DFT results

When zinc blende SnC(110) surface (hydrogen-terminated film, 7.1 Å thick) is calculated with DFT (r2SCAN), the nucleus-to-nucleus film thickness excluding hydrogen atoms is 5.348 Å and the smallest separation between two non-hydrogen atoms is 2.164 Å.
We ran BLYP on the (010) surface of NiSi (Pmmn) (11.4 Å film) and found that its theoretical E_gap is 0.00 eV. In experiments on bulk NiSi (Pnma), the band gap is 0 eV (a metal, no gap).
We ran PBE+D3 on a two-dimensional crystal of ordered GaTe₀.₅Se₀.₅ (P3m1) (1 ML) (remark: doubtful) and found that its IP is 5.42 eV.
When MoTiP₂ (Imm2) is calculated with SevenNet-l3i5 (machine-learned potential), the min. optical phonon freq. at Γ (imag. as negative) is 175.4 cm⁻¹.